Calculated properties

Ba2AlInO5 (space group Fmm2)
functional: HLE16
mean electronic relative permittivity: 3.469
long-wavelength refractive index (mean over directions): 1.863

trigonal V2ZrS3Se3 (space group P3m1)
functional: r²SCAN+D3(BJ)+SOC
density of states within about 0.2 eV of the Fermi level: 0.460 states/eV per atom
largest spin moment on one atom: 1.355 μB
largest orbital moment on one atom, in size: 0.022 μB

rhombohedral PtCoF6 (space group R-3), -0.8% equibiaxial strain in (10-10)
functional: DFT (r2SCAN)
lowest optical phonon at the zone centre (negative if imaginary): 152.2 cm⁻¹

monoclinic Si2GeC (space group Cm)
functional: DFT-LDA
formation energy: 0.69 eV/atom

NaCl-type BaO, +1% equibiaxial strain in (001), other strain components zero
functional: rigid-ion Morse (force field)
remark: without LO-TO splitting
highest zone-center phonon: 275 cm-1
experiment: unstrained BaO (Fm-3m): highest zone-centre phonon 146 cm⁻¹ (infrared TO mode)

trigonal InHgCsCl6 (space group P312)
functional: DFT (r2SCAN)
remark: doubtful
hole mass (harmonic mean over directions): 4.651 m_e

trigonal PtHfS3Te (space group P3m1)
functional: v2-sregTM
electron effective mass: 0.65 m_e

trigonal Al4Ga4TeSe7 (space group P3m1), +2% [11-20] uniaxial strain, lateral dimensions fixed
functional: rVV10
computed band gap: 0.55 eV

beta-Sn, +1.5% [100] uniaxial strain, lateral dimensions fixed
functional: DFT (r2SCAN)
lowest optical phonon at the zone centre (negative if imaginary): 46.73 cm⁻¹

cotunnite-type CaH2 (space group Pnma)
functional: hybrid DFT (HSE06)
computed band gap: 4.12 eV

monoclinic YCl (space group C2/m)
functional: optPBE-vdW
density of states within about 0.4 eV of the Fermi level: 1.126 states/eV per atom

tetragonal Ga2Ir2Y (space group I4/mmm)
functional: DFT-LDA
density of states within about 0.2 eV of the Fermi level: 0.472 states/eV per atom

tetragonal AgSr2LiO4 (space group P4/mmm)
functional: PET-OMat-S+D3(BJ) (machine-learned potential)
bulk modulus: 92 GPa

Hf3TaV2 (space group P4mm)
functional: HSEsol
volume: 18.3 Å³/atom

monoclinic Ac4N2SeO2 (space group C2/m)
functional: TM
formation energy: -2.08 eV/atom

tetragonal FeIr2Zr (space group P4/mmm)
functional: LDA (VWN)
magnetic moment: 0.41 μB/atom